When BiPTe (Pnma) is calculated with PBEsol, the volume per atom is 27.0 Å3/atom. When orthorhombic Cu3ZrHf (Cmcm) is calculated with HSE06 (remark: doubtful: it includes the strain energy of another functional's geometry), the E_form is -0.06 eV/atom. We ran r2SCAN on a Sc_Y center in tetragonal Rh4YCaGe4 (P4/mmm) (1 out of 4) and found that its a-axis length is 4.119 angstrom, its length of lattice vector c is 10.32 angstrom, its mean dopant–neighbour distance over the 16 closest atoms is 3.211 angstrom and its relative variation of the volume per atom is -0.618 %. We ran HSE06 on a (100) film of HgZnS2 (about 10 Å thick (on the ordered crystal's own axes)) and found that its calculated smallest direct gap is 2.307 eV. When a neutral V_S center (site 1 of 7) in triclinic Sn3ZrS7Se (P1) (24-atom supercell, elemental reference states) is calculated with LDA (remark: doubtful: it includes the strain energy of another functional's geometry), the E_f is 1.47 eV. When the (001) tetragonal AlMnSi surface (P4/nmm) (film thickness 22.8 Å) is calculated with LDA, the work function φ is 4.78 eV. We ran HSE06 on Hf3AlP (Cmcm) and found that its E_form is -0.73 eV/atom. When Mo2CoNiGe2 (Pmc21) is calculated with PET-OMat-S (machine-learned potential), the bulk modulus K is 208 GPa. We ran r2SCAN+SOC on a neutral V_As center in tetragonal Cs2Cd2AsBi (P4mm) (24-atom supercell) and found that its density of states within about 0.4 eV of the Fermi energy is 0.173 states/eV per atom. When monoclinic AuSb (P21/m) is calculated with TM, the density of states within about 0.4 eV of the Fermi energy is 0.414 states/eV per atom. When the (100) surface of Sc5CO5 (C2/m) (4.7 Å film) is calculated with r2SCAN, the density of states within about 0.2 eV of the Fermi energy is 0.219 states/eV per atom. We ran r2SCAN+D3(BJ) on trigonal Ti6SiC2F6 (P-31m) and found that its calculated energy gap is 0.00 eV. We ran r2SCAN on tetragonal AlAg5Co2 (P4mm) and found that its volume per atom is 15.3 Å3/atom. When the (11-20) rhombohedral AuPd2RhMg4 surface (R-3m) (film thickness 6.7 Å) is calculated with r2SCAN, the work function φ is 4.12 eV. We ran HSE06 on the (100) orthorhombic CdMg2Se2Te surface (Cmc21) (film thickness 19.6 Å) and found that its mean nearest-neighbour distance is 2.598 angstrom, its separation of the film's two opposite outermost atomic planes is 17.95 angstrom and its minimum distance between any two atoms is 2.481 angstrom. We ran HSE06 on a neutral Co_La center in tetragonal CoRh2LaB (P4/mmm) (30-atom supercell) and found that its density of states within about 0.4 eV of the Fermi energy is 0.282 states/eV per atom, its spin polarization near the Fermi level is -27.73 %, its net spin magnetization integrated over the cell is 11.81 μB and its largest single-site spin moment (m_max) is 2.592 μB. We ran r2SCAN on a neutral Sc-on-Mg antisite in MgSc2Ru4Al (P4/mmm) (32-atom cell, from the pure elements) and found that its E_f is -1.68 eV. We ran PBEsol on the (100) surface of FeGe2 (I4/mcm) (5.8 Å film) (remark: doubtful) and found that its density of states within about 0.2 eV of the Fermi energy is 0.641 states/eV per atom and its spin polarization near the Fermi level is -14.79 %. When the (101) tetragonal InPt2Sc3 surface (P4/mmm) (film thickness 6.3 Å) is calculated with r2SCAN (remark: doubtful), the density of states within about 0.2 eV of the Fermi energy is 0.903 states/eV per atom. We ran PBEsol on the (110) tetragonal PdNbZr2 surface (P4/mmm) (film thickness 7.1 Å) and found that its surface formation energy is 2.05 J/m2. We ran PET-MAD-S 1.6 (machine-learned potential) on Ag substituting for Cu in Au2CuAlTe4 (I-42m) (1 in 4) and found that its ΔE_sub is 0.23 eV. When MgGeO3 (Pbca) is measured, the optical gap is 5.68 eV (polycrystal, 295 K, diffuse reflectance). When post-perovskite magnesium metagermanate (Cmcm) is calculated with HSE06, the calculated largest energy gap near the Fermi level is 4.593 eV and the calculated HOMO-LUMO gap is 4.593 eV. We ran HSE06 on the (10-11) rhombohedral PdPt2Ca4 surface (R-3m) (film thickness 8.3 Å) and found that its calculated energy gap is 0.00 eV. We ran r2SCAN on MgLaGa2Al (I-4m2) and found that its a-axis length is 4.358 angstrom and its length of lattice vector c is 11.26 angstrom. We ran HSE06+D3 on a sheet of RhBr3 (C2/m) (2 layers) and found that its calculated smallest direct gap is 2.818 eV. When a Pd_Cu center (site 2 of 5) in trigonal Cu5Ni2Co3 (P3m1) (doped with 20% palladium) is calculated with HISS, the density of states within about 0.4 eV of the Fermi energy is 0.316 states/eV per atom, the spin polarization near the Fermi level is -27.03 %, the net spin magnetization integrated over the cell is 7.462 μB and the largest single-site spin moment (m_max) is 1.908 μB. We ran r2SCAN on a nanosheet of V2TiSe6 and found that its a-axis length is 3.439 angstrom, its unit-cell parameter b is 17.97 angstrom and its vertical distance between the top and bottom atoms is 3.136 angstrom. We ran r2SCAN+D4 on Te substituting for Sb in In4P2AsSb (P-4m2) (1 in 4) and found that its calculated largest energy gap near the Fermi level is 0.212 eV and its calculated HOMO-LUMO gap is 0.000 eV. When a neutral V_Hf center (site 1 of 2) in rhombohedral Hf2InCuO6 (R3) (40-atom supercell, elemental reference states) is calculated with HSE06+D3(BJ) (remark: doubtful: it includes the strain energy of another functional's geometry), the E_f is 10.22 eV. We ran HSE06 on the (10-10) hexagonal PbPdYb surface (P-62m) (film thickness 13.5 Å) and found that its calculated energy gap is 0.00 eV. We ran LDA on a neutral O interstitial in KCrS2 (R3m) (28-atom cell, from the pure elements) (remark: doubtful: it includes the strain energy of another functional's geometry) and found that its E_f is -1.82 eV. We ran r2SCAN on a neutral Te_i center in monoclinic CrCuBaTe3 (P21/m) (24-atom supercell) and found that its net spin magnetization integrated over the cell is 12 μB and its largest single-site spin moment (m_max) is 3.362 μB.